Calculated properties

* Mn3Ge5Br16(111) slab in C2/m: r2SCAN (remark: perhaps lowered by a distortion) γ_surf 0.08 J m⁻²
* Ba2Ca2Bi3 in C2/m, (10-1) surface: r²SCAN+rVV10 valence band maximum below the vacuum level 3.38 eV
* KLaCuTe4 in P4/nmm: r²SCAN+rVV10 computed VBM–CBM gap 0.00 eV
* benitoite-type BaSi4O9, gap: G0W0, wavelength: 193, thickness: 500: r²SCAN with independent particles and G0W0's gap difference in optical absorption threshold between polarizations 0.01 eV, α at λ = 193 nm 0.00 per μm, theoretical maximum solar cell efficiency for a film 500 nm thick 0.0 %, high-frequency dielectric constant ε_∞ in the independent-particle approximation 2.52, ν_d 103.8
* SnGeS3 in P21/c: HSE06+D3 computed VBM–CBM gap 2.09 eV [experimental value: band gap 2.23 eV]
* clinopyroxene magnesium metagermanate in C2/c: HSE06 min[E_CB2(k) − E_CB1(k)] for k near the CBM (HSE06, up to 5 eV) 2.27 eV
* BaCd2O3 in Pmmn, neutral Cd vacancy: r2SCAN change in total supercell magnetisation on introducing a vacancy 0.48 μ_B
* GeSi7 in P-43m, interstitial H: the study of a defect (r²SCAN, against HSE06's band edges) defect formation energy at mid-gap under the most favorable growth conditions 2.06 eV